Calculated properties

[HSE06@PBE] trigonal Zn3STe2 (P3m1), V_Te⁰ defect (site 2 of 4), cell size N_atoms = 36: calculated widest gap near the Fermi level = 1.054 eV, calculated gap between filled and empty levels = 1.054 eV
[PBE+D3(BJ)] trigonal Se (P3121): calculated widest gap near the Fermi level = 0.456 eV, calculated gap between filled and empty levels = 0.456 eV [measured: band gap = 1.8 eV (298 K)]
[vdW-DF-cx] ZnTe (F-43m): calculated widest gap near the Fermi level = 1.498 eV, calculated gap between filled and empty levels = 1.498 eV [measured: band gap = 2.26 eV]
[PBE+U] rhombohedral CrAgS2 (R3m), ε_biaxial = -2%, strain plane (0001): calculated widest gap near the Fermi level = 0.848 eV, calculated gap between filled and empty levels = 0.848 eV
[PBE0@PBE] matlockite-type BaFI (P4/nmm): calculated widest gap near the Fermi level = 5.607 eV, calculated gap between filled and empty levels = 5.607 eV
[r2SCAN+rVV10] cotunnite (PbCl2) (Pnma), neutral Cl vacancy (3-fold site), 24-atom cell: calculated widest gap near the Fermi level = 2.564 eV, calculated gap between filled and empty levels = 0.784 eV [measured: undoped PbCl2 (orthorhombic, Pnma): band gap = 4.88 eV (298 K)]
[PBE] monoclinic ordered Si0.5Ge0.5 (Cm), Si_i⁰ defect, cell size N_atoms = 36: calculated widest gap near the Fermi level = 0.396 eV, calculated gap between filled and empty levels = 0.000 eV [measured: Si0.5Ge0.5 (alloy, amorphous): optical gap = 1.45 eV (film, hydrogenated a-Si,Ge:H, about 50 at.% Ge, glow discharge, Tauc plot)]
[PBE] orthorhombic ordered Mg0.75Zn0.25O (Cmmm): calculated widest gap near the Fermi level = 3.181 eV, calculated gap between filled and empty levels = 3.181 eV
[PBE0] trigonal ZnGeN2 (P3m1), Fe_Ge defect, substitution level 1/9 (remark: doubtful: the moment doesn't fit the electron count, so bands are partly filled on this k-mesh): calculated widest gap near the Fermi level = 0.935 eV, calculated gap between filled and empty levels = 0.000 eV, net spin moment of the cell = 4.5 μB, largest spin moment on one atom = 3.553 μB [measured: undoped ZnGeN2 (orthorhombic, Pna21): band gap = 3.3 eV]
[r²SCAN] rhombohedral AlInS3 (R3c): calculated widest gap near the Fermi level = 2.217 eV, calculated gap between filled and empty levels = 2.217 eV
[HSE06+D3(BJ)] Cs2RbTaO8 (I-42m): calculated widest gap near the Fermi level = 5.593 eV, calculated gap between filled and empty levels = 5.593 eV
[r²SCAN] ScAlN2 (P3m1), neutral O interstitial, 36-atom cell: calculated widest gap near the Fermi level = 3.392 eV, calculated gap between filled and empty levels = 3.392 eV